[r2SCAN] SrNi4Si (Pmma, no. 51): volume = 14.2 Å³ per atom
[PBEsol] Ti2Zn3Si (Cmcm, no. 63): volume = 14.2 Å³ per atom
[r2SCAN] CuZn2(PO4)2 (I4cm, no. 108): volume = 13.8 Å³ per atom
[HSE06] GeS2 (P1, no. 1): volume = 42.4 Å³ per atom [experiment: GeS2 (I-42d): volume = 22.88 Å³/atom (diffraction)]
[r2SCAN] Mn2Co4Ga (Amm2, no. 38): volume = 11.7 Å³ per atom
[r2SCAN] Fe9S8 (Fm-3m, no. 225): volume = 16.9 Å³ per atom
[r2SCAN] Sr3MnGe4As2 (P-3m1, no. 164): volume = 25.1 Å³ per atom
[vdW-DF3-opt2] Sb3Te2S (P-3m1, no. 164): volume = 30.0 Å³ per atom
[r2SCAN] Ag2HfSiO5 (P212121): volume = 12.7 Å³ per atom
[r2SCAN+rVV10] Cs2CuGaI6 (Imm2, no. 44): volume = 41.3 Å³ per atom
[r2SCAN] WCu3 (P1, no. 1): volume = 12.7 Å³ per atom
[r2SCAN] CuMgOF2 (P1): volume = 10.9 Å³ per atom
[r2SCAN] V4MnNiIrSn (Pmmm): volume = 14.1 Å³ per atom
[r2SCAN+rVV10] VMoS4F (P1, no. 1): volume = 17.5 Å³ per atom
[r2SCAN] TiTaB4 (P6/mmm, no. 191): volume = 8.8 Å³ per atom
[r2SCAN+rVV10] Nb5S2 (I4/mmm, no. 139): volume = 17.1 Å³ per atom